We ran GFN1-xTB (tight binding) on trigonal InGa5As5Sb in P3m1, No. 156 and found that its bulk modulus is 58 GPa.
When beta-MoGe2 (-0.5% biaxial strain in the (001) plane) is calculated with CHGNet 0.3.0 (machine-learned potential), the volume is 15.4 Å³ per atom. Experiment gives unstrained MoGe2 (Pnma) a volume of 15.65 Å³/atom (diffraction).
When hexagonal Ga-Ta compound GaTa in P6_3/mmc, No. 194 is calculated with r²SCAN, the mean Fermi velocity is 4.116 10⁵ m/s.
When trigonal ordered Cd0.5Zn0.5S0.75Se0.25 in P3m1, No. 156 (+3% biaxial strain in the (0001) plane, other dimensions held) is calculated with PET-OMAD-S (machine-learned potential), the energy relative to the unstrained cell is 17.02 meV/atom and the mean in-plane stress, positive in tension is 3.760 GPa.
We ran GGA-PBE on rhombohedral magnesium iridium arsenide MgIrAs2 in R3m, No. 160 and found that its density of states within about 0.2 eV of the Fermi level is 0.537 states/eV per atom and its mean Fermi velocity is 4.736 10⁵ m/s.
When rhombohedral ScCrFeCoO6 in R3, No. 146 is calculated with HSE, the net magnetic moment is 0.80 μB per atom.
When an isolated sheet of SnSSe is calculated with LDA, the ionization potential is 6.29 eV.
We ran GGA-PBEsol on tetragonal W-Mo-Cu-Al compound WMoCuAl5 in P4/mmm, No. 123 (+1.6% biaxial strain in the (001) plane, other dimensions held) (remark: doubtful) and found that its density of states within about 0.2 eV of the Fermi level is 0.138 states/eV per atom.
When hexagonal ordered In0.5Al0.5N in P-6m2, No. 187 (at 4 GPa) is calculated with r²SCAN, the hole mass (harmonic mean over directions) is 0.600 m_e.
When tetragonal Ti-Ta-Co compound TiTa2Co9 in P4/mmm, No. 123 (at 10 GPa) is calculated with GGA-PBEsol, the change in volume is -3.465 %.
When monoclinic platinum nickel germanide PtNi3Ge4 in Pm, No. 6 (+0.75% biaxial strain in the (100) plane) is calculated with GGA-PBEsol, the longest distance from Ni to its first shell of neighbours is 2.876 Å and the strain normal to the (100) plane is -0.749 %.
When hexagonal graphite (C) is calculated with rev-vdW-DF2, the bulk modulus is 159 GPa. In experiments on C (P63/mmc), the bulk modulus is 33 GPa (graphite, 298 K).
When rhombohedral titanium bismuth iron oxide TiBiFe2O6 in R3, No. 146 is calculated with GGA-PBEsol, the net magnetic moment is 0.01 μB per atom.
We ran PBE+D3(BJ) on orthorhombic tantalum tungsten sulfide Ta3WS8 in Imm2, No. 44 and found that its volume is 18.1 Å³ per atom.
When B2 VRu in Pm-3m is calculated with SevenNet-l3i5 (machine-learned potential) (remark: without LO-TO splitting), the highest zone-center phonon frequency is 48 cm⁻¹.
We ran GGA-PBEsol on BaGa2Al2 in C2/m and found that its volume is 22.6 Å³ per atom.